DFT results

Formula; Symmetry; System; Method; Remark; Result; measured
SnPdCuAg; R3m, #160; at p = 3 GPa; GGA-PBEsol; -; D(E) averaged from about 0.2 eV below to about 0.2 eV above E_F 0.325 states/eV per atom; -
ordered Ge0.5Si0.5O2; Imm2, #44; at p = 7.5 GPa; PET-OMat-S (machine-learned potential); -; mean atomic volume 15.8 A^3/atom; -
VSe2; -; sheet; GGA-PBEsol; -; work function 5.02 eV; -
TaGeSi; I4mm; -; r²SCAN; -; "D(E) averaged from about 0.2 eV below to about 0.2 eV above E_F 0.264 states/eV per atom; Fermi-surface average of v_F 8.125 10⁵ m/s"; -
BaSrNb2O6; P4/mmm; -; SevenNet-l3i5 (machine-learned potential); -; lowest zone-centre optic mode frequency (negative when imaginary) 58.72 cm⁻¹; -
ordered Cd0.25Zn0.75Se; P-43m, #215; -; GGA-PBEsol; -; electron band mass 0.08 m0; -
In3Ru; P42/mnm, #136; (001) biaxial strain, ε = +1.2%; MACE-MPA-0 (machine-learned potential); -; "energy difference ΔE with respect to the unstrained lattice 2.775 meV/atom; average in-plane stress (tensile positive) 1.623 GPa"; -
VReS4; P-6m2; -; PBE+D3(BJ); -; mean atomic volume 16.2 A^3/atom; -
TaC; P3m1, #156; at p = 2 GPa; GGA-PBEsol; -; calculated band gap 0.00 eV; -
wurtzite MgTe; -; at p = 3 GPa; PBE+D3(BJ); -; calculated band gap 2.90 eV; MgTe (β, wurtzite, P63mc) at ambient pressure: band gap 3.49 eV (direct)
TiPtS2Se2; P2/m; -; rev-vdW-DF2; -; mean atomic volume 20.8 A^3/atom; -
Ti2S; P-3m1, #164; -; GGA-PBE; -; "D(E) averaged from about 0.2 eV below to about 0.2 eV above E_F 0.535 states/eV per atom; Fermi-surface average of v_F 2.213 10⁵ m/s"; -
MgZnO2; P3m1; P3m1 order with 50% unlike pairs; GGA-PBEsol; -; "cell length a 3.264 Å; lattice parameter c 15.37 Å; calculated density 4.273 g/cm^3; ⟨d_NN⟩ 1.971 Å"; -
hexagonal diamond Si; P63/mmc, #194; -; PET-OMAD-S (machine-learned potential); -; mean atomic volume 20.0 A^3/atom; Si (Fd-3m): volume 20.02 Å³/atom (diffraction)
W2NbSi6; C222, #21; under uniaxial strain of +1% in the [100] direction; GGA-PBEsol; -; "D(E) averaged from about 0.2 eV below to about 0.2 eV above E_F 0.244 states/eV per atom; energy difference ΔE with respect to the unstrained lattice 1.575 meV/atom; σ_uniaxial (tensile > 0) 3.678 GPa"; -
NbAlO4; Pmn21, #31; -; MACE-MPA-0 (machine-learned potential); -; bulk elastic modulus 122 GPa; -
ZnNiMg; Imma, #74; under uniaxial strain of -2.25% in the [100] direction; SevenNet-l3i5 (machine-learned potential); -; mean atomic volume 14.5 A^3/atom; -
Cs2Ge2Cl3Br3; P4mm; -; HSE06@PBE; -; calculated direct gap E_g,dir 1.025 eV; -
β-brass (CuZn); Pm-3m; -; PET-OMAD-S (machine-learned potential); -; "arithmetic mean of the Voigt and Reuss shear moduli 31.09 GPa; VRH Young's modulus 86.01 GPa; elastic tensor component C11 125.8 GPa; elastic tensor component C12 120.9 GPa; elastic tensor component C44 92.28 GPa; Poisson's ratio (Hill) 0.383"; "shear modulus 36.9 GPa (298 K, Hill average of single-crystal elastic constants, ultrasonic), C11 129.1 GPa (bcc, single crystal, ordered), C12 109.7 GPa (single crystal), C44 82.4 GPa (298 K, adiabatic), Poisson's ratio 0.356 (298 K, adiabatic, Hill average of single-crystal elastic constants, ultrasonic); CuZn (bcc): Young's modulus 98.067 GPa (polycrystal)"
NbRuO4; Cmmm, #65; +3.6% uniaxial deformation along [100], cell otherwise fixed; LDA; -; "⟨d_NN⟩ 2.000 Å; shortest Ru–X distance (X in the first shell) 1.988 Å; longest center-to-vertex distance in the Ru coordination polyhedron 2.017 Å"; -
InPt5P; P4/mmm, #123; (001) biaxial strain, ε_∥ = +1.5%, ε_⊥ = 0; MACE-MPA-0 (machine-learned potential); -; "energy difference ΔE with respect to the unstrained lattice 9.561 meV/atom; average in-plane stress (tensile positive) 6.091 GPa"; -
CoCuAl; I4mm; -; PET-OMat-S (machine-learned potential); -; bulk elastic modulus 152 GPa; -
BiSbTe3; P2/m; +3% uniaxial strain along [010], other dimensions held; vdW-DF-cx; -; σ_uniaxial (tensile > 0) 1.955 GPa; -
RhLaGe3; I4mm, #107; (110) biaxial strain, ε_∥ = +2.4%, ε_⊥ = 0; r²SCAN; -; "D(E) averaged from about 0.2 eV below to about 0.2 eV above E_F 0.309 states/eV per atom; energy difference ΔE with respect to the unstrained lattice 16.16 meV/atom; average in-plane stress (tensile positive) 5.129 GPa"; -
AlRhTi2; P4/mmm, #123; -; GGA-PBE; -; formation energy -0.52 eV/atom; -
beta-quartz GeO2; P6222; -; r²SCAN; -; calculated band gap 4.03 eV; GeO2 (rutile, P42/mnm): band gap 4.68 eV
SnMg2Te3; Immm, #71; -; GGA-PBEsol; -; formation energy -0.63 eV/atom; -
CdB4Si; Pmmm, #47; -; LDA; -; D(E) averaged from about 0.2 eV below to about 0.2 eV above E_F 0.218 states/eV per atom; -
ordered Si0.5Ge0.5; P63mc, #186; -; Tersoff (force field); -; mean atomic volume 21.3 A^3/atom; -
HgLi6O4; P42/nmc, #137; -; GGA-PBE; without LO-TO splitting; ω_max(Γ) 634 cm⁻¹; -
ordered Al0.25Ga0.75P; P-43m, #215; (001) biaxial strain, ε = -1.5%; PBE+D3(BJ); -; "energy difference ΔE with respect to the unstrained lattice 4.069 meV/atom; average in-plane stress (tensile positive) -2.101 GPa"; -
SnGeSeTe; P4mm; -; GGA-PBE; -; mean atomic volume 28.6 A^3/atom; -